tetragonal caesium superoxide (-1% (001) biaxial strain) was studied in SCAN, where its density of states within about 0.2 eV of the Fermi level equals 2.280 states/eV per atom, its mean Fermi velocity equals 0.955 10⁵ m/s, its energy relative to the unstrained cell equals 1.289 meV/atom and its mean in-plane stress, positive in tension equals -0.672 GPa. trigonal SnVSe4 [P-3m1] (+2.25% (0001) biaxial strain) was studied in PBE+D3(BJ), where its volume equals 22.8 Å³ per atom. cubic niobium mononitride [Fm-3m] was studied in DFT (PBE), where its density of states within about 0.2 eV of the Fermi level equals 0.463 states/eV per atom and its mean Fermi velocity equals 8.381 10⁵ m/s. Within DFT-LDA, orthorhombic potassium metazirconate [Pnma] is found to have a hole mass (harmonic mean over directions) of 2.421 m_e. Within GW (G₀W₀@PBEsol), 2H beta-gallium(II) selenide (+1.6% (0001) biaxial strain) is found to have a calculated smallest direct gap of 1.281 eV. Measurements on unstrained GaSe (P63/mmc) find a smallest direct gap of 1.97 eV (powder, diffuse reflectance). Within HSE06 hybrid DFT, cubic B3AlN4 [P-43m] is found to have a calculated band gap of 5.01 eV. hexagonal In2SeS [P-6m2] was studied in HSE06 hybrid DFT, where its calculated smallest direct gap equals 1.044 eV. hexagonal SnGaRu6 [P-6m2] (fixed Mn6GaSn cell) was studied in DFT (PBEsol), where its mean distance to the nearest neighbour equals 2.567 Å and its mean distance from the Ru site to its 12 nearest neighbours equals 2.596 Å. Within DFT (PBE), orthorhombic Mo6WNb [Pmmm] is found to have a volume of 16.1 Å³ per atom. Pb4MgSnTe6 [P-3m1] (on the lattice of Pb4CdSnTe6) was studied in DFT (PBE), where its calculated band gap equals 0.65 eV. Within r2SCAN meta-GGA, In8P3As5 [Pm] (+2% biaxial strain in the (001) plane, other dimensions held) is found to have a mean distance to the nearest neighbour of 2.620 Å, a shortest distance from As to its first shell of neighbours of 2.651 Å and a longest distance from As to its first shell of neighbours of 2.686 Å. trigonal Ga6PAs2Sb3 [P3m1] was studied in PET-OMat-S (machine-learned potential), where its shear modulus (Hill average) equals 31.56 GPa, its Young's modulus (Hill average) equals 78.62 GPa, its elastic constant C11 equals 96.43 GPa, its elastic constant C12 equals 30.63 GPa, its elastic constant C13 equals 25.31 GPa and its elastic constant C33 equals 108.3 GPa. Pt3NiTe4 [R3m] (-3.6% uniaxial strain along [11-20], other dimensions held) was studied in rev-vdW-DF2 (remark: doubtful), where its energy relative to the unstrained cell equals 12.94 meV/atom. BiIn3PAs3 [Amm2] was studied in PET-MAD-S 1.6 (machine-learned potential), where its formation energy equals -0.15 eV per atom. orthorhombic Al9MoTaTi [Fmm2] was studied in PET-OMat-S (machine-learned potential), where its bulk modulus equals 125 GPa. orthorhombic IrRhO4 [Cmmm] (8 GPa) was studied in PET-OMAD-S (machine-learned potential) (remark: without LO-TO splitting), where its highest zone-center phonon equals 783 cm⁻¹.